{"formula": "elpasolite YNaCs2Cl6", "xc": "r2SCAN+rVV10", "highest Γ-point phonon frequency without LO–TO splitting [cm-1]": 295, "frequency of the most intense Raman mode in the 120–400 cm⁻¹ range [cm-1]": 125, "Raman scattering efficiency of the strongest peak in the 120–400 cm⁻¹ range [10⁻⁹ per cm and steradian]": 91.1, "total Raman scattering efficiency in the 120–400 cm⁻¹ range (excluding LO modes) [10⁻⁹ per cm and steradian]": 119.1, "integrated intensity of the strongest Raman peak between 120 and 400 cm⁻¹ relative to the whole spectrum [%]": 76, "lab value": "highest zone-centre phonon 285 cm⁻¹ (Raman spectroscopy)"}
{"formula": "LaGeSi", "sg": "P-3m1", "xc": "LDA", "cell volume per atom [A^3/atom]": 21.7}
{"formula": "ThZnGa", "sg": "Immm", "xc": "r2SCAN+rVV10", "cell volume per atom [A^3/atom]": 21.8}
{"formula": "Rb2SeCl6", "sg": "Fm-3m", "xc": "r2SCAN+rVV10, averaged at 300 K", "mean hole effective mass mh* [m₀]": 2.27}